First-principles data

VMoSi4 (C2/m); PBEsol; ΔHf -0.57 eV per atom
alpha-silver gallium oxide, under +6.75% shear between [1-100] and [11-20]; r2SCAN; computed Eg^dir 2.184 eV [experiment: unstrained AgGaO2 (Pna21): band gap 2.2 eV (powder)]
TiV2 (I4/mmm); r2SCAN (remark: doubtful); intrinsic resistivity at 300 K 54.9 micro-ohm cm
brownmillerite Sr2In2O5 (Ima2), -1.6% uniaxial strain along [100]; DSH; computed band gap Eg 3.65 eV
Ga2Se3 (Cm); PBEsol; cell volume per atom 26.9 Å^3/atom [experiment: Ga2Se3 (Cc): volume 24.56 Å³/atom (diffraction)]
CaS3 (Aea2), -2.25% biaxial strain in the (001) plane; r2SCAN; ΔE vs. the undeformed cell 4.885 meV/atom; average of the two in-plane principal stresses (tension taken as positive) -1.530 GPa
tetragonal LaVO4 (I41/amd); r2SCAN+D3(BJ); cell volume per atom 15.1 Å^3/atom [experiment: LaVO4 (P21/c): volume 13.91 Å³/atom (diffraction)]
Cs2BaH4 (I4/mmm); WC; computed Eg^dir 2.323 eV
MoNiSi (Imma), on the lattice of MoNiGa; r2SCAN; electronic density of states near the Fermi level (within about 0.2 eV) 0.646 states/eV per atom; orientationally averaged unscreened plasma frequency 3.186 eV; bulk resistivity × MFP, directional mean 15.03 10⁻¹⁶ Ω m²
InGa2PSb2 (P3m1); PBEsol (remark: doubtful; metallic, and in good metals electrons carry most of the heat; the lattice part leaves out scattering by electrons, so may be too high); κL,c(300 K) 4.651 W m-1 K-1
In3SbP3As (Amm2); LDA (remark: doubtful: it includes the strain energy of another functional's geometry); ΔHf -0.02 eV per atom
MgZnTe2 (I-42d), biaxial ε∥ = +1%, (110) plane; PBEsol; cell volume per atom 30.9 Å^3/atom